hexagonal Pd₂Ge (P-62m, hexagonal) / MACE-MPA-0 (machine-learned potential) / enthalpy of formation: -0.54 eV/atom
SrZrPd₄Ga₄ (Cmm2, orthorhombic), Pd-site Pt (site 2 of 3), on 1 of 12 sublattice sites / DFT-PBE / substitutional energy: -0.43 eV
low cristobalite (silicon(IV) oxide), (001) surface, 12.4 Å thick / DFT (LDA) / conduction band minimum below the vacuum level: 4.79 eV; vs experiment: SiO2 (amorphous): electron affinity = 0.9 eV (298 K)
Sr₄Sc₂TaNbO₁₂ (I4/mmm, tetragonal) / DFT-PBEsol (remark: doubtful) / me*: 0.43 m₀
ferrous chromite (Fd-3m, cubic), neutral antisite Fe on the Cr sublattice, 28-atom supercell / DFT-PBE / total magnetization of the cell: 8.149 μ_B / max. atomic spin moment ms: 3.457 μ_B
C11b niobium disilicide / PET-OMat-S (machine-learned potential) / enthalpy of formation: -0.42 eV/atom; vs experiment: NbSi2 (P6222): formation enthalpy = -138 kJ/mol (298 K)
MoSeTe (P6₃mc, hexagonal), neutral interstitial Mo, 24-atom cell, μi = μi(pure element) / MACE-MPA-0 (machine-learned potential) (remark: doubtful: it includes the strain energy of another functional's geometry) / formation energy E_f: 2.28 eV
half-Heusler TiPtGe (F-43m, cubic), Pt-site Co, on 1 of 8 sublattice sites / DFT-PBE / length of lattice vector a: 5.950 angstrom / mean distance between the dopant and its 8 nearest neighbours: 2.468 angstrom / relative change in mean atomic volume: -1.897 %
wolfram (Im-3m, cubic), (111) surface, 4.6 Å thick / RPBE (remark: doubtful: it includes the strain energy of another functional's geometry) / E_surf: 3.43 J/m2; vs experiment: W (Im-3m): mean surface energy = 2.8 J/m² (crystal-vapor)
ScAl₂N₃ (P-3m1, trigonal), (10-10) surface, 9.1 Å thick / hybrid DFT (HSE06) / IP: 4.78 eV
InGa₃Al₂N₆ (P3m1, trigonal) / DFT (LDA) / calculated widest band gap in the vicinity of the Fermi level: 0.918 eV / calculated electronic gap between occupied and empty levels: 0.918 eV
rock-salt CaS (Fm-3m), (001) surface, 8.5 Å film / DFT-PBEsol / conduction band minimum below the vacuum level: 2.47 eV
CaMgO4 (P21/c), (001) surface, 10.3 Å film / HSE06@PBE / calculated direct band gap: 5.064 eV
rock-salt HfC (Fm-3m), (110) surface, 9.8 Å film / DFT-PBE / calculated bandgap: 0.00 eV
tantalum disulphide, S-site Cl in a sheet, on 1 of 24 sublattice sites / DFT-PBE (remark: doubtful: it includes the strain energy of another functional's geometry) / substitutional energy: -0.45 eV
TiTaNi₄ (F-43m, cubic), neutral antisite Ni on the Ta sublattice, 24-atom supercell / DFT-PBE / electronic density of states near the Fermi level (within about 0.4 eV): 1.138 states/eV per atom
magnesium selenate (Cmcm, orthorhombic), Se-site Nb, on 1 of 6 sublattice sites / DFT-PBE / total magnetization of the cell: 1 μ_B / max. atomic spin moment ms: 0.248 μ_B
rock-salt lead monoselenide, (110) surface, 4.4 Å thick / DFT-PBE / average nearest-neighbour interatomic distance: 2.851 angstrom / slab thickness between the outermost nuclei: 1.952 angstrom / separation of the closest pair of atoms: 2.851 angstrom
diamond-cubic Ge (Fd-3m) / DFT (LDA) / isotropic Poisson ratio (VRH): 0.221 / aggregate compressional wave velocity VP: 5.077 km/s / polycrystalline transverse sound velocity: 3.037 km/s / Debye characteristic temperature from elastic data: 355.3 K; vs experiment: Poisson's ratio = 0.28, longitudinal speed of sound = 5400 m/s (low frequency), transverse speed of sound = 3.207 km/s (cubic, 0 K), Debye temperature = 374 K (diamond, 300 K)
silver iron oxide (R-3m, rhombohedral), Fe-site Mn, x_Mn = 25% / DFT-PBEsol / length of lattice vector a: 2.821 angstrom / c-axis lattice parameter: 18.93 angstrom / mean distance between the dopant and its 6 nearest neighbours: 1.917 angstrom / relative change in mean atomic volume: 0.578 %
GaAlPSb (P3m1), (11-20) surface, 8.3 Å film / hybrid DFT (HSE06) / IP: 5.46 eV
Cd₂HgS₂Se (P3m1, trigonal) / DFT-PBE / length of lattice vector a: 4.268 angstrom / c-axis lattice parameter: 10.45 angstrom
PtCoAl (I4mm, tetragonal) / DFT (LDA) / electronic density of states near the Fermi level (within about 0.2 eV): 0.985 states/eV per atom / ⟨vF⟩: 3.110 10⁵ m/s / max. atomic spin moment ms: 0.000 μ_B
HfTi₃O₈ (I-42m, tetragonal) / SevenNet-0 (machine-learned potential) (remark: doubtful: the cell and its end members may not have kept one structure) / ΔH_mix relative to HfO₂ (P42/nmc) and TiO₂ (P42/nmc): -5.191 meV per atom
Fe₃Sn (Fm-3m, cubic), (110) surface, 4.2 Å thick / DFT-PBEsol / electronic density of states near the Fermi level (within about 0.2 eV): 0.905 states/eV per atom / spin polarisation of the electronic states near the Fermi level: -29.16 % / max. atomic spin moment ms: 2.434 μ_B
HfZrSe₃Te (Pm, monoclinic), Zr-site Nb, on 1 of 4 sublattice sites / r2SCAN+D3(BJ) / substitutional energy: 2.37 eV
ThCr2Si2 (I4/mmm) / DFT (r2SCAN) / electronic density of states near the Fermi level (within about 0.4 eV): 0.429 states/eV per atom / max. atomic spin moment ms: 2.734 μ_B; vs experiment: ordered moment = 1.2 μB (for Cr, give or take 0.15, at 1.5 K, by neutron diffraction, on a powder)
Hf₂CoPt₃Si₄ (Cm, monoclinic) / DFT-PBEsol / electronic density of states near the Fermi level (within about 0.4 eV): 0.517 states/eV per atom
Sn3SiGe4 (P-43m) / PW91 / electronic density of states near the Fermi level (within about 0.4 eV): 0.065 states/eV per atom / ΔH_mix relative to SiGe (F-43m) and SnGe (F-43m): 29.67 meV per atom
In₂GaAlS₆ (R3, rhombohedral) / DFT (LDA) (remark: doubtful: it includes the strain energy of another functional's geometry) / enthalpy of formation: -0.85 eV/atom
TiSi2, (001) film, about 7 Å thick, with Al for the outermost Si / DFT-PBEsol / vacuum work function: 4.49 eV
AgSnTeSe (R3m, rhombohedral), (11-20) surface, 4.2 Å thick / DFT-PBE / vacuum work function: 4.91 eV